crystal, symmetry, case, theory, remark, formation energy from the elements [eV atom⁻¹], experiment
Cu2Tl2SSe3, C2, -, PBE+D3(BJ), doubtful: it includes the strain energy of another functional's geometry, -0.18, -
tetragonal GeBiSbSe4, "I-4m2, tetragonal", -, GGA-PBEsol, -, -0.19, -
FeSi-type RuSi, -, -, GGA-PBEsol, doubtful: it includes the strain energy of another functional's geometry, -0.70, "RuSi (phase not stated): formation enthalpy -84.098 kJ/mol, or -0.43581 eV/atom"
Si3Ge5, Cm, -, r²SCAN, doubtful: it includes the strain energy of another functional's geometry, 0.03, -
rhombohedral HfSi6C7, "R3m, rhombohedral", -, GGA-PBE, doubtful: it includes the strain energy of another functional's geometry, -0.15, -
Co4Fe2InGe, P4/nmm, -, PET-OMat-S (machine-learned potential), -, -0.06, -
trigonal ordered Ga0.5In0.25Al0.25P, "P3m1, trigonal", -, PBE+D3, -, -0.41, -
AuCu3-type ThSn3, Pm-3m, -, GGA-PBEsol, -, -0.52, -
trigonal ordered Hf1.5Zr1.5C2, "P3m1, trigonal", -, r²SCAN, -, -0.91, -
monoclinic HfSiO4, "P2_1, monoclinic", -, GGA-PBEsol, -, -3.06, "HfSiO4 (I41/amd): formation enthalpy -2050 kJ/mol (powder, 298 K, drop solution calorimetry)"
RuWO5, Amm2, -, PBE+rVV10L, doubtful: it includes the strain energy of another functional's geometry, -1.60, -
RbAgFeO2, Cccm, -, PBE+U, -, -1.08, -
tetragonal intermetallic Nb6PtAl, "P-4m2, tetragonal", -, PET-OMat-S (machine-learned potential), -, -0.31, -
orthorhombic intermetallic HfTa, "Cmmm, orthorhombic", -, PET-OMAD-S (machine-learned potential), -, 0.14, -
tetragonal niobium oxide Nb2O5, "I4/mmm, tetragonal", -, revTPSS, doubtful: it includes the strain energy of another functional's geometry, -2.47, Nb2O5 (phase not stated): formation enthalpy -2.869 eV/atom (298 K)
orthorhombic zirconium vanadium silicide ZrVSi2, "Pmc2_1, orthorhombic", -, GGA-PBEsol, -, -0.63, -
rhombohedral ordered TiPtGe0.6Si0.4, "R3m, rhombohedral", -, LAK, doubtful: it includes the strain energy of another functional's geometry, -0.97, -
tetragonal YSi2NbO8, "I-4, tetragonal", -, GGA-PBEsol, -, -2.99, -
orthorhombic lithium indium telluride LiInTe2, "Imma, orthorhombic", -, r²SCAN, doubtful: it includes the strain energy of another functional's geometry, -0.62, -
orthorhombic cobalt silver indium antimonide CoAgInSb, "Pmn2_1, orthorhombic", -, r2SCAN+rVV10, doubtful: it includes the strain energy of another functional's geometry, 0.15, -
tetragonal lead titanium oxide PbTiO3, "I4/mcm, tetragonal", -, GGA-PBE, -, -2.30, "PbTiO3 (tetragonal, P4mm): formation enthalpy -1145.2 kJ/mol (298 K)"
tetragonal ordered PbZr0.5Ti0.5O3, "P4/mmm, tetragonal", starting symmetry: Pmmm, LAK, -, -2.71, -
orthorhombic ordered PdGe0.5Si0.5, "Pmn2_1, orthorhombic", -, GGA-PBEsol, -, -0.56, -
tetragonal sodium lithium manganese oxide Na4Li2MnO4, "P4_2/nmc, tetragonal", -, PBE+U, -, -1.71, -